Experimentally, CdZnSe2 (alloy, F-43m) has a band gap of 2.1 eV (experimental value quoted from Adachi's 2009 compilation).
Q: What does HSE06 give for CdZnSe2 [R3m]?
A: The theoretical energy band gap is 1.73 eV.

Task: estimate the r²SCAN result for Mg5CuZn4 [P4/mmm].
Answer: theoretical energy band gap 0.00 eV

Q: What does r²SCAN give for Sr2RhIr3Sn4 [P-4m2]?
A: The theoretical energy band gap is 0.00 eV.

Q: What does HSE06 give for triclinic LiGaMo2O8 [P-1, triclinic]?
A: The theoretical energy band gap is 5.03 eV.